Simulation summary

Zn6WO8 (Fm-3m) was studied in LDA, where its mean atomic volume equals 10 Å³ per atom. Within HSEsol, dolomite-type BaB2SnO6 (same cell size and shape as BaB2TiO6) is found to have a computed bandgap of 6.1 eV. Within PET-OMat-S (machine-learned potential), GeSi4C5 (R3m) is found to have a bulk modulus B of 200 GPa. ordered In0.5Ga0.25Al0.25As (P-42m, No. 111) was studied in AM05, where its enthalpy of formation equals -0.3 eV atom⁻¹. ordered Hf0.5Zr0.5O2 (P21, No. 4) was studied in GW (G₀W₀@PBE), where its computed bandgap equals 5.3 eV. When Mn2P (P-62m) is measured, the volume is 12.26 Å³/atom (diffraction). Within LDA, Mn2P (P-62m, No. 189) (spin-restricted) is found to have a mean atomic volume of 10 Å³ per atom. CaPbO2 (Pmma, No. 51) was studied in PBEsol, where its static relative permittivity equals 50. Within PET-OMat-S (machine-learned potential), CeLiBi (F-43m, No. 216) is found to have a G_VRH of 21.85 GPa, a Young's modulus (Voigt–Reuss–Hill average) of 56.72 GPa, an elastic stiffness coefficient c11 of 84.98 GPa, an elastic stiffness coefficient c12 of 27.77 GPa, an elastic stiffness coefficient c44 of 18.23 GPa and a Poisson's ratio (Voigt–Reuss–Hill average) of 0.298. ordered Ti0.75Hf0.25 (P63/mmc, No. 194) was studied in LDA, where its enthalpy of formation equals 0.0 eV atom⁻¹. Within r2SCAN+D3(BJ)-ATM, ZrPtS4 (P2/m) (-1.6% biaxial strain in the (100) plane) is found to have an energy relative to the unstrained structure of 5.095 meV/atom and an average in-plane stress (tensile positive) of -2.485 GPa. SnGeSi6 (R3m) was studied in RPBE, where its enthalpy of formation equals 0.1 eV atom⁻¹. Sc2InAlN4 (P2/m) was studied in LDA, where its mean atomic volume equals 11 Å³ per atom.